At the HSE06@PBE level, OZn (-1.5% biaxial strain parallel to (0001)) shows a computed band gap of 2.57 eV. Experimentally, unstrained OZn (P63mc) has a band gap of 3.44 eV (0 K, direct). At the GGA-PBE level, Sc5In2N7 (I4/mmm) (+1.5% uniaxial strain along [001]) shows a computed band gap of 0.27 eV. At the PBE0@PBE level, F$_2$Sr (Pnma) (applied [001]–[010] shear of +1.2%) shows a computed band gap of 9.89 eV. According to HSE, CuNaS (P4/nmm) (at the lattice parameters of NaCuSe) has a computed band gap of 1.23 eV. At the HSEsol level, Ba$_2$O$_6$PbZr (P4/mmm) shows a computed band gap of 1.39 eV. According to r²SCAN, TaZr2NbO8 (P-4m2) (at 7.5 GPa) has a computed band gap of 0.00 eV. According to GGA-PBE, Hf$_5$Sc (P-62m) (pressurized to 3 GPa) has a computed band gap of 0.00 eV. According to HSE, WTeCrMoO12 (P4) (remark: doubtful: the step to a band edge, which was taken from another method's bands, may not hold here) has a computed band gap of 1.32 eV. At the HSE06@PBE level, GeMgO$_3$ (C2/m) (under uniaxial strain of +0.75% in the [100] direction) shows a computed band gap of 4.47 eV. Experiment gives unstrained GeMgO3 (Pbca) an optical gap of 5.68 eV (polycrystal, 295 K, diffuse reflectance). At the optB88-vdW level, C$_2$Hf$_5$N$_3$ (R-3m) (+1.2% biaxial strain parallel to (0001)) shows a computed band gap of 0.00 eV. According to HSE06@PBE, K3Li3PAs (R3m) (+1.6% biaxial strain in the (0001) plane, other dimensions held) has a computed band gap of 1.68 eV. At the DFT-LDA level, ordered LiTa$_{0.5}$Nb$_{0.5}$O$_3$ (Fm-3m) shows a computed band gap of 1.89 eV. At the HSE06@PBE level, β-quartz O$_2$Si (-2% biaxial strain parallel to (0001)) shows a computed band gap of 7.39 eV. Measurements on unstrained O2Si (quartz, P3121) find a band gap of 9.0 eV (approximate). At the r2SCAN+D3(BJ) level, Hf$_2$S$_3$Se$_3$Ti (Cm) (-0.75% biaxial strain parallel to (001)) shows a computed band gap of 0.37 eV. According to GGA-PBE, C$_5$GeSi$_4$Sn$_2$ (Pm) (under uniaxial strain of +1% in the [100] direction) has a computed band gap of 0.00 eV. At the DFT-LDA level, Sn$_2$Ti$_2$Zn$_2$Zr (Fmmm) (at the lattice parameters of ZrTi$_2$Cd$_2$Sn$_2$) shows a computed band gap of 0.00 eV. According to HSE, a sheet of AlBr$_4$Li (at the lattice parameters of LiAlCl$_4$) has a computed band gap of 3.96 eV. According to HSE06@PBE, GeHfO$_8$Zr$_2$ (P-4m2) has a computed band gap of 2.25 eV. At the GGA-PBEsol level, Li2TaVSe6 (R3) shows a computed band gap of 0.29 eV. According to GGA-PBEsol, Cd$_2$MnSeTe$_2$ (Imm2) (-1% biaxial strain parallel to (001)) has a computed band gap of 0.26 eV. According to B3LYP, MgSnN2 (P3m1) has a computed band gap of 1.14 eV. In the lab, MgSnN2 (alloy, Fm-3m) shows a band gap of 2.3 eV. According to GW (G₀W₀@PBE), cubic O$_3$SnSr (Pm-3m) (pressurized to 7.5 GPa) has a computed band gap of 3.25 eV. Experimentally, O3SnSr (Pnma) at ambient pressure has a band gap of 3.93 eV. According to HSE06@PBE, cubic Li$_2$S has a computed band gap of 4.34 eV. At the WC level, S$_8$Sn$_3$Zr (R-3m) (under uniaxial strain of -0.8% in the [0001] direction) shows a computed band gap of 0.54 eV. At the DFT-LDA level, CdTa2O6 (P42/mnm) shows a computed band gap of 2.68 eV. At the GW (G₀W₀@PBE) level, AgO$_3$Ta (Pm-3m) (-3% biaxial strain in (001), no Poisson relaxation) shows a computed band gap of 2.83 eV. According to GGA-PBE, ordered Cd$_{0.5}$Hg$_{0.25}$Zn$_{0.25}$S (P3m1) (+1.6% biaxial strain in (0001), no Poisson relaxation) has a computed band gap of 0.61 eV. According to HSE06@PBE, ordered Mg$_{1.5}$Zn$_{0.5}$SiO$_4$ (R-3m) (+2.4% biaxial strain parallel to (0001)) has a computed band gap of 4.93 eV. According to PBE0@PBE, Ruddlesden-Popper Ba$_2$O$_4$Sn (-3.6% biaxial strain parallel to (001)) has a computed band gap of 5.07 eV. At the GGA-PBE level, OZr$_3$ (R-3c) shows a computed band gap of 0.00 eV. At the PBEsol+D3(BJ) level, BrHgP (Cm) (+1.5% biaxial strain parallel to (001)) shows a computed band gap of 0.00 eV. At the HSE level, ordered BaZr$_{0.5}$Ti$_{0.5}$O$_3$ (Pmm2) (pressurized to 3 GPa) shows a computed band gap of 3.90 eV. Measurements on BaZr0.5Ti0.5O3 (alloy, Pm-3m) at ambient pressure find a band gap of 3.3 eV (diffuse reflectance).